Computed values

- 9R-BaRuO3 in R-3m: vdW-DF3-opt2 V/N 13.6 A^3/atom; vs experiment: volume 13.78 Å³/atom (diffraction)
- wurtzite MgTe in P63mc: AM05 V/N 33.9 A^3/atom; vs experiment: volume 32.42 Å³/atom (diffraction)
- monoclinic CsBiGeS4 in P21/c: GGA-PBE V/N 30.7 A^3/atom; vs experiment: volume 28.72 Å³/atom (153 K, diffraction)
- zircon-type LuVO4 in I41/amd: vdW-DF2 V/N 13.7 A^3/atom; vs experiment: volume 12.80 Å³/atom (298 K, diffraction)
- chalcopyrite zinc tin arsenide: B3LYP V/N 26.8 A^3/atom; vs experiment: volume 25.04 Å³/atom (diffraction)
- KBO2 in R-3c: PBE+D3 V/N 14.3 A^3/atom; vs experiment: volume 14.37 Å³/atom (diffraction)
- orthorhombic SrSn2Se4 in Fdd2: GGA-PBEsol (remark: it relaxed far from the starting structure) V/N 28.9 A^3/atom; vs experiment: volume 28.99 Å³/atom (293 K, diffraction)
- orthorhombic BaAg2SnS4 in I222: r²SCAN V/N 25.4 A^3/atom; vs experiment: volume 24.78 Å³/atom (diffraction)
- chalcopyrite copper gallium sulfide: r²SCAN+rVV10 V/N 18.4 A^3/atom; vs experiment: volume 18.75 Å³/atom (diffraction)
- tetragonal spinel lithium zinc niobate: r²SCAN+D4 V/N 10.9 A^3/atom; vs experiment: volume 11.07 Å³/atom (293 K, diffraction)
- T′-phase neodymium cuprate: SCAN V/N 13.5 A^3/atom; vs experiment: volume 13.45 Å³/atom (20 K, diffraction)
- Co2FeGa in Fm-3m: r²SCAN+D4 V/N 11.3 A^3/atom; vs experiment: volume 11.80 Å³/atom (diffraction)
- LiSAF (LiSAF): r²SCAN+D3 V/N 12.5 A^3/atom
- CuAl2-type dimanganese boride: rVV10 V/N 8.9 A^3/atom; vs experiment: volume 9.29 Å³/atom (diffraction)
- tetragonal ScAu2 in I4/mmm: GGA-PBEsol V/N 17.8 A^3/atom
- orthorhombic tetraindium tritelluride in Pnnm: HSE V/N 33.2 A^3/atom; vs experiment: volume 31.62 Å³/atom (diffraction)
- tetragonal yttrium tetraboride in P4/mbm: PET-OMATPES (a learned potential that was trained on r²SCAN), at its own relaxed structure and not DFT's V/N 10.2 A^3/atom; vs experiment: volume 10.16 Å³/atom (diffraction)
- demicheleite-(I) (bismuth sulfoiodide) in Pnma: r²SCAN0 V/N 32.4 A^3/atom; vs experiment: volume 29.62 Å³/atom (diffraction)
- cubic Tm2CdS4 in Fd-3m: GGA-PBEsol V/N 23.9 A^3/atom
- rock-salt rubidium hydride: revTPSS V/N 27.2 A^3/atom; vs experiment: volume 27.35 Å³/atom (298 K, diffraction)
- orthorhombic trinickel boride in Pnma: r²SCAN V/N 9.2 A^3/atom; vs experiment: volume 9.48 Å³/atom (293 K, diffraction)
- karrooite (magnesium dititanate): PET-OMATPES (a learned potential that was trained on r²SCAN), at its own relaxed structure and not DFT's V/N 11.4 A^3/atom; vs experiment: volume 11.37 Å³/atom (diffraction)
- L12 NbRh3: vdW-DF-cx V/N 14.3 A^3/atom; vs experiment: volume 14.43 Å³/atom (diffraction)
- KNb3O8 in Cmcm: MS2 V/N 15.1 A^3/atom; vs experiment: volume 14.91 Å³/atom (diffraction)
- α-ThSi2-type lanthanum disilicide in I41/amd: optB86b-vdW V/N 21.5 A^3/atom
- orthorhombic Rb2AgVS4 in Fddd: revTPSS V/N 28.9 A^3/atom; vs experiment: volume 28.16 Å³/atom (diffraction)
- monoclinic sodium hexatitanate in C2/m: vdW-DF-cx V/N 12.2 A^3/atom; vs experiment: volume 12.20 Å³/atom (diffraction)
- chalcopyrite manganese germanium diphosphide: RPBE V/N 21.1 A^3/atom
- orthorhombic mercuric chloride in Pnma: PET-OMat (a learned potential that was trained on PBE), at its own relaxed structure and not DFT's V/N 33.5 A^3/atom; vs experiment: volume 27.37 Å³/atom (diffraction)
- orthorhombic Bi2I4O13 in P212121: revTPSS V/N 15.9 A^3/atom; vs experiment: volume 15.62 Å³/atom (163 K, diffraction)
- tetragonal PtHg2 in P4/mmm: PBE0 V/N 22.3 A^3/atom; vs experiment: volume 21.33 Å³/atom (diffraction)
- Heusler Ni2MnSn: BLYP V/N 14.6 A^3/atom; vs experiment: volume 13.91 Å³/atom (diffraction)